Computed values

[r²SCAN+rVV10] paracostibite CoSbS: cell volume per atom = 17 Å³ per atom; vs measured: volume 16.90 Å³/atom (diffraction)
[DFT-r2SCAN] (0 1 1) MnP-type CoP surface (remark: on (011), nearest to P): dissociation barrier of adsorbed NH₃ (r2SCAN) = 1.58 eV, dissociative adsorption barrier of gas-phase NH₃ (r2SCAN) = 0.98 eV, NH₃ dissociated-state energy with the fragments next to each other (r2SCAN meta-GGA) = -0.29 eV, r2SCAN transition-state energy for NH₃ dissociation = 0.984 eV
[r²SCAN+rVV10] Sc₈Co₂Ru (space group C2/m): shear modulus G = 28 GPa, modulus of elasticity = 76 GPa
[DFT-r2SCAN] LuIr₇ (space group Fm3̄m): mean formation energy of a set of vacancies = 1.75 eV
[DFT-r2SCAN] CoPd3 (space group Pm-3m): formation energy per atom = 0.0 eV per atom
[DFT-r2SCAN] (1 1 2) Fe₆SiB₂ surface (space group Immm): workfunction = 4.5 eV
[DFT-r2SCAN] (2 1 1̄) Hf₂Ti₃Ge₄ surface (space group P2₁/c): γ_surf = 2.0 J/m²
[DFT-r2SCAN] CaBi2O6 (space group P-31m): formation energy per atom = -1.5 eV per atom
[DFT-PBEsol] KAu₂Cd₄ (space group P4₂/mnm): bulk elastic modulus = 57 GPa
[G0W0@r²SCAN] Sr₂SnSe₄ (space group Ama2), start: r²SCAN: lowest direct QP gap from one-shot GW starting from r2SCAN = 3.40 eV, offset of the smallest direct gap above the band gap in G0W0 starting from r2SCAN = 0.04 eV
[DFT-PBEsol] β-DyAl3 (space group R-3m), (01-15) surface: γ_surf = 1.4 J/m²
[DFT-r2SCAN] (0001) Fe₃Si₂ surface (space group R3̄m): workfunction = 5.2 eV
[DFT-PBEsol] ScVB₄ (space group P6/mmm): bulk elastic modulus = 245 GPa
[r²SCAN+rVV10] NiIrCl₆ (space group P3̄1c): max. atomic moment = 1.49 μB, μ_0M_s = 0.07 T, magnitude of the spin polarisation of the Fermi-level density of states = 100 %, energy of the lowest non-ferromagnetic order relative to the ferromagnetic state = 17 meV per magnetic atom
[DFT-r2SCAN] Cd₁₅CrSi₁₆N₃₂ (space group P1): cell volume per atom = 12 Å³ per atom
[DFT-r2SCAN] shandite-type Ni3Sn2S2 (space group R-3m), (0001) surface, no spin: γ_surf = 0.5 J/m²